{"formula": "ScAuHg", "sg": "P4/mmm", "xc": "TM", "mean atomic volume [Å^3/atom]": 19}
{"formula": "Pt7Nb", "sg": "Fm-3m", "xc": "r2SCAN", "mean atomic volume [Å^3/atom]": 16}
{"formula": "Co4CuNi2Pt", "sg": "P4mm", "xc": "MACE-MPA-0 (machine-learned potential)", "mean atomic volume [Å^3/atom]": 12}
{"formula": "Al2Zn2MgCa", "sg": "P-3m1", "xc": "SevenNet-0 (machine-learned potential)", "mean atomic volume [Å^3/atom]": 20}
{"formula": "NaNdSe2", "sg": "R-3m", "xc": "MS1", "mean atomic volume [Å^3/atom]": 27}
{"formula": "Be2HgZnSeTe3", "sg": "Pmm2", "xc": "PBEsol", "mean atomic volume [Å^3/atom]": 25}
{"formula": "Sc4CSeS2", "sg": "P-1", "xc": "r2SCAN", "mean atomic volume [Å^3/atom]": 17}
{"formula": "Li3N", "sg": "P6/mmm", "case": "-2% biaxial strain in the (0001) plane", "xc": "PET-OMAD-S (machine-learned potential)", "mean atomic volume [Å^3/atom]": 10, "experiment": "unstrained Li3N (P6/mmm): volume = 11.36 Å³/atom (diffraction)"}
{"formula": "HfSr2O4", "sg": "I4/mmm", "case": "at a pressure of 15 GPa", "xc": "PBEsol", "mean atomic volume [Å^3/atom]": 14}
{"formula": "Zr8W", "sg": "I4/mmm", "xc": "MACE-MPA-0 (machine-learned potential)", "mean atomic volume [Å^3/atom]": 23}
{"formula": "Au2Nb", "sg": "P6/mmm", "xc": "PBEsol", "mean atomic volume [Å^3/atom]": 17, "experiment": "volume = 16.89 Å³/atom (diffraction)"}
{"formula": "TiScO3", "sg": "Pmn2_1", "xc": "MACE-MPA-0+D3(BJ) (machine-learned potential)", "mean atomic volume [Å^3/atom]": 10}